Computed values

intermetallic W2Mo(010) surface (space group Cmmm), 4.8 Å thick film by r2SCAN meta-GGA => work function 4.01 eV
ordered In0.5Al0.25Ga0.25P0.75As0.25 (space group Amm2), point defect V_P^0 (next to 1 Al, 1 Ga and 2 In), supercell size: 32 atoms by r2SCAN meta-GGA (remark: doubtful) => net spin moment of the cell 0.331 μB, largest spin moment on one atom 0.050 μB
tantalum pentoxide(010) surface (space group Cmmm), 19.7 Å thick film by DFT (PBE) => electron affinity 4.64 eV; vs experimental value: Ta2O5 (phase not stated): electron affinity = 3.3 eV
potassium tetrafluoroaluminate (space group P4/mbm), point defect V_K^0, supercell size: 24 atoms by DFT (PBEsol) => mean outward shift of the defect site's first shell of neighbours 0.272 Å, largest shift of a host atom 0.293 Å
BaTe2O6 (space group Cmcm) by r²SCAN+D4 (remark: doubtful: it includes the strain energy of another functional's geometry) => formation energy -1.73 eV per atom
ordered In0.5Al0.5P0.5As0.5 (space group R3m), point defect P_In^0, 28-atom supercell, referenced to the pure elements by PET-OMAD-S (machine-learned potential) => formation energy 1.40 eV
BaAlSi (barium aluminum silicide) (space group P-6m2), (11-20)-oriented surface, 6.4 Å thick film by r2SCAN meta-GGA => mean distance to the nearest neighbour 2.763 Å, distance between the film's outermost nuclei 4.886 Å, shortest distance between two atoms 2.410 Å
CuO (space group P42/mmc), (101) surface, 7.5 Å film by DFT (PBEsol) => surface energy 0.77 J/m²
β-GaS (space group P63/mmc), sheet, 1 layer by revPBE+D3(BJ) (remark: doubtful: the cell isn't fully relaxed) => calculated band gap 2.63 eV; vs experimental value: GaS (hexagonal layered, P63/mmc): optical gap = 3.02 eV (few layers, film, 2 layers, UV-visible absorption spectroscopy)
GaGe8Si3 (space group P1), dopants on mutually distant sites by DFT (PBE) => lattice constant a 8.062 Å, lattice constant b 8.020 Å, lattice constant c 10.68 Å, shortest distance between the two Ga atoms 4.684 Å
boron subphosphide (space group R-3m), point defect C_B (next to 5 B and 1 P), substituted fraction x = 1/24 by MACE-MPA-0+D3(BJ) (machine-learned potential) => substitution energy 1.82 eV
ordered Ge2.5Si0.5N4 (space group Pm), point defect V_N^0 (site 1 of 8), 28-atom supercell, referenced to the pure elements by SevenNet-l3i5 (machine-learned potential) => formation energy 1.75 eV